According to r2SCAN, triclinic ordered Hf0.25Zr0.75O2 (P-1, No. 2) has an average high-frequency dielectric constant ε∞ of 4.80, a mean static relative permittivity εs of 19.1, an average polar phonon energy of 83 meV and a ⟨ħω_ph⟩ of 47 meV.

According to r2SCAN, monoclinic InSe (C2/m, No. 12) has an average high-frequency dielectric constant ε∞ of 9.90, a mean static relative permittivity εs of 16.0, an average polar phonon energy of 24 meV and a ⟨ħω_ph⟩ of 16 meV. Measurements on InSe (R3m) find an electronic permittivity of 7.4 (in the basal plane). Measurements on InSe (phase not stated) find a static permittivity of 10.6.